BeCdSeTe in Pmm2, #25, uniaxial [001] strain of +1.5%, laterally clamped | PBEsol | calculated energy gap 0.9 eV
tetragonal BaHfN₂ in I4̄2d, with the lattice vectors of BaTiN₂ | HSE06 | calculated energy gap 3.2 eV [expt.: unstrained BaHfN2 (P4/nmm): band gap 2.17 eV (polycrystal, optical absorption edge)]
BiS$_{2}$ in P$\bar{1}$, #2 | HISS+SOC | calculated energy gap 1.7 eV [expt.: BiS2 (C2/m): optical gap 1.1 eV (at an unstated temperature, by UV-Vis-NIR spectroscopy)]
CuBiO2 in C2/m | HSE06 | calculated energy gap 2.3 eV
Ba$_{2}$Zn$_{2}$SiSn in P$\bar{6}$m2, #187 | LDA | calculated energy gap 0.0 eV
rock-salt SrO in Fm-3m, +1% uniaxial strain along [110] | HSE06 | calculated energy gap 4.7 eV [expt.: unstrained SrO (Fm-3m): band gap 5.8 eV]
TiRuAl$_{2}$ in Fm$\bar{3}$m, #225, keeping the TiAgAl$_{2}$ lattice | HSE06 | calculated energy gap 0.0 eV
HfZrS4 in P2/m, -2.4% biaxial strain in the (001) plane, other dimensions held | HSE06+D3(BJ) | calculated energy gap 1.4 eV
Zn4S2SeTe in Cm, on the lattice of Sn4S2SeTe | M11 | calculated energy gap 6.6 eV
NaAg$_{2}$AlF$_{6}$ in Fm$\bar{3}$m, #225 | PBEsol | calculated energy gap 2.0 eV
Sn$_{3}$Ge$_{3}$S$_{4}$Te$_{2}$ in Cm, #8 | HSE06 | calculated energy gap 0.3 eV
Al$_{2}$CO in R$\bar{3}$m, #166 | DD-r2SCANH | calculated energy gap 2.2 eV
Ca$_{2}$Ga$_{2}$Se$_{5}$ in P$\bar{3}$m1, #164 | GW (G₀W₀@r2SCAN) | calculated energy gap 1.4 eV
Y$_{4}$AsBiSb$_{2}$ in Cmmm, #65, -3.6% biaxial (001) strain at constant perpendicular cell length | HSE06 | calculated energy gap 0.0 eV
LaScIn$_{2}$N$_{4}$ in Cmmm, #65 | LDA | calculated energy gap 0.0 eV
Cd$_{2}$PtO$_{4}$ in Pbam, #55, keeping the Ca$_{2}$PtO$_{4}$ lattice | PBEsol | calculated energy gap 0.3 eV
InAl4P2N3 in R3m | PBEsol | calculated energy gap 0.0 eV
LiNi$_{2}$P$_{2}$ in I4/mmm, #139, (001) biaxial strain, ε = +3% | HSE06 | calculated energy gap 0.0 eV
CaHOF in R3m, #160, (0001) biaxial strain, ε = +0.8% | DD-r2SCANH | calculated energy gap 9.5 eV
cubic antiperovskite Sr$_{3}$SnO | r2SCAN0 | calculated energy gap 0.9 eV
ScAgHfS$_{4}$ in Imma, #74, keeping the ScAgTiS$_{4}$ lattice | HSEsol | calculated energy gap 1.1 eV
Cu$_{3}$Se$_{2}$ in R32, #155 | HSE03 | calculated energy gap 0.0 eV
CeCuGe in P6$_{3}$/mmc, #194 | HSE06 | calculated energy gap 0.0 eV
Ba2CuS3 in Immm | HSE06 | calculated energy gap 0.0 eV
In$_{2}$Ga$_{2}$TeS$_{5}$ in Cm, #8 | PBEsol+D3(BJ) | calculated energy gap 1.0 eV
AgBi$_{3}$O$_{6}$ in P2/m, #10 | r2SCAN-L | calculated energy gap 0.7 eV
Al$_{2}$Tl$_{2}$SSe$_{3}$ in P3m1, #156 | HSE06 | calculated energy gap 0.3 eV
Li2GeS3 in Cc | GW (G₀W₀@HSE06) | calculated energy gap 4.7 eV
Na$_{2}$SiSeO$_{6}$ in R3, #146, (11$\bar{2}$0) biaxial strain, ε = +2.25% | HSE06 | calculated energy gap 4.9 eV
VCrPt$_{4}$ in Pmmm, #47, ε_[010] = +1.5%, uniaxial | AM05 | calculated energy gap 0.0 eV
RbScTe$_{2}$ in R$\bar{3}$m, #166, uniaxial [1$\bar{1}$00] strain of +1%, laterally clamped | DD-RSH-CAM+SOC | calculated energy gap 1.7 eV
tetragonal KN$_{3}$ in I4/mcm, #140, uniaxial [100] strain of -3%, laterally clamped | GW (G₀W₀@HSE06) | calculated energy gap 7.6 eV